SnGeBi4Te8 (C2/m) | HSE06@PBE | computed minimum vertical band gap 0.882 eV
TiTaAl<sub>2</sub> (C2/m), neutral V<sub>Al</sub> (next to 4 Al, 5 Ta and 3 Ti), 36-atom cell | DFT (LDA) | DOS near E<sub>F</sub> (about ±0.4 eV) 0.648 states/eV per atom
Al3Ga3As2P4 (Cm) | r²SCAN+D3(BJ) | directionally averaged hole effective mass (harmonic mean) 0.256 m_0
BaSrZr<sub>2</sub>O<sub>6</sub> (Fm-3m) | DFT (r2SCAN) | electron band mass 0.51 m_0
AgNO<sub>2</sub> (Imm2), Cd<sub>Ag</sub>, 1 in 8 | vdW-DF2 (remark: doubtful: the moment doesn't fit the electron count, so bands are partly filled on this k-mesh) | net spin magnetization integrated over the cell 0.533 μB | maximum site-projected spin moment 0.089 μB
NaYBi (I4/mmm) | DFT (PBEsol) | ΔE<sub>f</sub> -0.46 eV atom⁻¹
Ta<sub>2</sub>NbGe<sub>6</sub> (001) (C222), 6.8 Å film | PET-OMAD-S (machine-learned potential) | surface formation energy 1.81 J/m2
L10 NiFe (110), 8.7 Å film | WC | net spin moment 1.68 μ_B/atom
LiCoAs (P4/nmm), (001) surface, 6.1 Å film | DFT (LDA) | computed E<sub>gap</sub> 0.00 eV
CrSiTe3 (R-3) | PBE+D3(BJ) | maximum site-projected spin moment 2.973 μB [experiment: ordered moment = 2.8 μB (rhombohedral van der Waals layered, single crystal, for Cr, 2 K, isothermal magnetization)]
alpha-MoCl<sub>3</sub> | rev-vdW-DF2 | V/N 22.1 Å^3/atom [experiment: volume = 22.22 Å³/atom (diffraction)]
Sn<sub>3</sub>SeTe<sub>2</sub> (P-3m1), N<sub>Se</sub>, 1 in 4 | DFT (PBEsol) | unit-cell edge length a 4.311 Å | unit-cell parameter c 10.71 Å | average distance from the dopant site to its 6 nearest neighbors 2.820 Å | volume change per atom -1.782 %
InGaAsSb (P3m1), (11-20) surface, 8.7 Å film | DFT (PBEsol) | computed E<sub>gap</sub> 1.04 eV
tetragonal FeTe (P4/nmm), sheet, 1 layer | DFT (LDA) | maximum site-projected spin moment 1.830 μB
Sr2ZrSnO6 (P4/mbm), (100) surface, 5.8 Å film | HSE03 | electron affinity (EA) 2.38 eV
orthorhombic CrI<sub>2</sub>, sheet, 4 layers | PBE+D3(BJ) | net spin moment 1.33 μ_B/atom
SiSnO<sub>4</sub> (Cmmm) | AM05 | computed E<sub>gap</sub> 1.54 eV
InGa<sub>2</sub>Al<sub>2</sub>Sb<sub>5</sub> (11-20) (R3m), 8.8 Å film | r²SCAN0+D4 | electron affinity (EA) 3.54 eV
zinc-blende AlN (110), 9.3 Å film | DFT (PBEsol) | IP 5.73 eV [experiment: AlN (P63mc): ionisation energy = 9.5 eV (air-exposed epitaxial film, unchanged after sputter and anneal, synchrotron ARUPS)]
Hf<sub>2</sub>SSe<sub>3</sub> (C2/m) | HSE06@PBE | computed minimum vertical band gap 1.193 eV [experiment: Hf2SSe3 (alloy, P-3m1): band gap = 1.35 eV (300 K, optical absorption edge)]
ScSbSe<sub>2</sub>Te (R3m), sheet, 1 layer | PBE+D3(BJ) | computed E<sub>gap</sub> 1.35 eV
Bi<sub>3</sub>SbTe<sub>6</sub> (Cm), Pb<sub>Bi</sub> (site 1 of 3), 1 in 9 | PBE+D3(BJ) | computed HOMO-LUMO gap 0.000 eV
4H-ZnS (P63mc), In substituting for Zn (site 2 of 2), 25% In | hybrid DFT (HSE06) (remark: doubtful) | net spin magnetization integrated over the cell 0.250 μB | maximum site-projected spin moment 0.052 μB
InAlS<sub>3</sub> (R-3) | DFT (PBE) | ΔE<sub>f</sub> -0.76 eV atom⁻¹
Sn4As3 (R-3m) | DFT (PBEsol) | DOS near E<sub>F</sub> (about ±0.4 eV) 0.326 states/eV per atom
MgZn<sub>2</sub>Cd<sub>3</sub>O<sub>6</sub> (P3m1) | PBE+D4 (remark: doubtful: it includes the strain energy of another functional's geometry) | MgZn<sub>5</sub>O<sub>6</sub>–MgCd<sub>5</sub>O<sub>6</sub> mixing energy (P3m1 endmembers as reference) 28.43 meV/atom
BAl<sub>3</sub>N<sub>4</sub> (P-43m), Hg<sub>B</sub>, 1 in 4 | r²SCAN+D4 (remark: doubtful) | net spin magnetization integrated over the cell 0.972 μB
IrCuAl<sub>2</sub> (Pmmm), neutral V<sub>Cu</sub>, under -3% of biaxial strain in the (100) plane, 32-atom cell, from the pure elements | PET-OMAD-S (machine-learned potential) | energy of formation 0.39 eV
rock-salt TlBr (110), 13.9 Å film | HSE06@PBE | computed minimum vertical band gap 3.077 eV [experiment: bulk TlBr (CsCl structure, Pm-3m): smallest direct gap = 3.02 eV (4.2 K, X6+ to X6-)]
α-WB | DFT (PBE) | V/N 10.5 Å^3/atom [experiment: volume = 10.27 Å³/atom (diffraction)]
TiSi<sub>2</sub>O<sub>6</sub> (C2), P<sub>O</sub> (site 3 of 3), 16.7% P | RPBE | net spin magnetization integrated over the cell 1 μB | maximum site-projected spin moment 0.302 μB
NbMoSe<sub>4</sub> (P-6m2) | SCAN | DOS near E<sub>F</sub> (about ±0.4 eV) 0.377 states/eV per atom